Formula  Space group  Case  Functional  Result  experiment
InAl3Sb2As2  P-4m2  -  PBE+D3(BJ)  volume 27.1 Å3/atom  -
Ag<sub>2</sub>TaTi  No. 187  in the TiTaCu<sub>2</sub> lattice  r2SCAN meta-GGA  average nearest-neighbour interatomic distance 2.731 Å; average Ag-site bond length (12 nearest neighbors) 2.755 Å  -
MoWTaN<sub>3</sub>  No. 156  -  SevenNet-0 (machine-learned potential)  E<sub>f</sub> -0.54 eV atom⁻¹  -
zinc-blende BP  F-43m  -2% uniaxial strain along [111]  GW (G₀W₀@PBE)  calculated smallest valence-to-conduction band gap at the same k-point 4.086 eV  BP (F-43m): smallest direct gap 4.25 eV (film, photo- and electroreflectance)